When RhAl3 in P63/mmc is calculated with HLE17, the density of states N(E) averaged over approximately EF ± 0.2 eV is 0.197 states/eV per atom.
We ran SevenNet-0 (machine-learned potential) on Hf4Si2CO in #164 (remark: doubtful: it relaxed to a cell whose proportions differ from the given one's by over 8%) and found that its elastic stiffness constant C44 is 100.2 GPa, its Poisson's ratio (Voigt–Reuss–Hill average) is 0.316, its longitudinal wave velocity of the polycrystalline aggregate is 4.720 km/s, its transverse sound velocity vt of the polycrystalline aggregate is 2.450 km/s and its Debye temperature from elastic constants is 328.6 K.
When Ca3CoO in Pm-3m is calculated with r2SCAN+SOC, the density of states N(E) averaged over approximately EF ± 0.2 eV is 0.470 states/eV per atom, the largest on-site spin moment is 1.843 μ_B and the maximum on-site orbital magnetic moment (absolute value) is 0.077 μ_B.
When Zr2TiVS8 in #164 (at 4 GPa) is calculated with HSE06+D3(BJ), the calculated Eg is 0.0 eV.
We ran r2SCAN on 9R-BaRuO3 (+1% isotropic strain within the (0001) plane) and found that its lattice parameter along the a axis is 5.811 angstrom, its c-axis lattice parameter is 21.45 angstrom, its D_calc is 6.823 g cm⁻³, its ⟨dNN⟩ is 2.178 angstrom, its d_min(Ru–first shell) is 1.981 angstrom and its distance from Ru to its farthest first-shell neighbor is 2.007 angstrom. As measured, unstrained BaRuO3 (9R, R-3m) has a = 5.747, c = 21.602 Å.
We ran PET-OMat-S+D3(BJ) (machine-learned potential) on RuBi4Br2 in #87 (+3% isotropic strain within the (110) plane) (remark: doubtful: the cells may differ in a second way, such as a distortion that only some of them made, so their differences needn't come from the stated change) and found that its average volume per atom is 31 Å3/atom.
We ran PBEsol+DMFT on D019 MoIr3 and found that its largest paramagnetic-state d-shell local moment at long times is 0.078 μ_B, its highest instantaneous on-site magnetic moment of the d electrons is 1.758 μ_B and its quasiparticle mass enhancement 1/Z is 1.036.
We ran PBEsol on Cu2CdSiS4 in #121 and found that its hole conductivity effective mass (directional harmonic mean) is 0.488 m_0 and its median of the optical transition energies is 4.961 eV.
We ran r2SCAN on Fe4PtPd3 in #123 and found that its magnetization M is 1.8 Bohr magnetons per atom.
When RbKSrCr2O8 in R3m (+4.5% biaxial strain in the (0001) plane) is calculated with r2SCAN+rVV10, the strain energy Es is 14.78 meV/atom and the average in-plane stress (tensile positive) is 3.254 GPa.
When MnPt9Au2 in #123 (-1.5% isotropic strain within the (100) plane) is calculated with r2SCAN+SOC, the density of states N(E) averaged over approximately EF ± 0.4 eV is 0.820 states/eV per atom, the largest on-site spin moment is 3.972 μ_B and the maximum on-site orbital magnetic moment (absolute value) is 0.020 μ_B.
We ran PBEsol on Mo5Ni4 in I4/mmm (+1% uniaxial strain along [110]) and found that its average volume per atom is 13 Å3/atom.
When C4H10O in P1 is calculated with vdW-DF3-opt1, the average volume per atom is 7 Å3/atom. As measured, it has a volume of 7.99 Å³/atom (110 K, diffraction).
We ran LDA on CaPd4O8 in #166 and found that its average volume per atom is 13 Å3/atom.
We ran rMS-RPBEl on C10H6B2F4N4 in C2/m (remark: doubtful) and found that its hole conductivity effective mass (directional harmonic mean) is 2.479 m_0.
We ran optPBE-vdW on CaCu in #194 (in the SrCu lattice) and found that its density of states N(E) averaged over approximately EF ± 0.2 eV is 0.605 states/eV per atom.